* NbNO2F6 [C2/m], 0.5 GPa: HSE06+D3(BJ) calculated minimum direct band gap 6.017 eV
* hydrogen bromide phase III, -1.2% (001) biaxial strain: HSE06@PBE calculated minimum direct band gap 5.838 eV
* Sr2SnO4 (distrontium stannate) [P4_2/ncm], (001) biaxial strain, ε_∥ = +3.6%, ε_⊥ = 0: LC-ωPBE calculated minimum direct band gap 9.434 eV; vs measured: unstrained Sr2SnO4 (Cmce): optical gap 4.6 eV (roughly, at an unstated temperature, by optical absorption)
* MgHfTiO5 [Cmc2_1], +2.4% (001) biaxial strain: HSE06 calculated minimum direct band gap 4.863 eV
* K3AlF6 [I4/m]: evGW@r²SCAN calculated minimum direct band gap 11.97 eV
* PbSeS [P4/mbm]: mBEEF calculated minimum direct band gap 0.852 eV
* FeNb2S6 [Cm]: r²SCAN+D3(BJ) calculated minimum direct band gap 1.278 eV
* Ga3BPAs2Sb [P1]: HSE06 calculated minimum direct band gap 1.133 eV, hole effective mass m_h* harmonically averaged over directions 0.169 m_e
* RbVBr6 [F-43m]: HSE06 calculated minimum direct band gap 1.366 eV, median photon energy hν for optical transitions 3.859 eV
* LaYSc2O6 [P4/mmm]: evGW0@r²SCAN calculated minimum direct band gap 4.029 eV
* Li12As2BiP [Imm2], -3.6% uniaxial strain along [010], other dimensions held: r2SCAN calculated minimum direct band gap 1.764 eV
* AgNaIn2S4 [I-42m]: GW (G0W0@r²SCAN) calculated minimum direct band gap 2.194 eV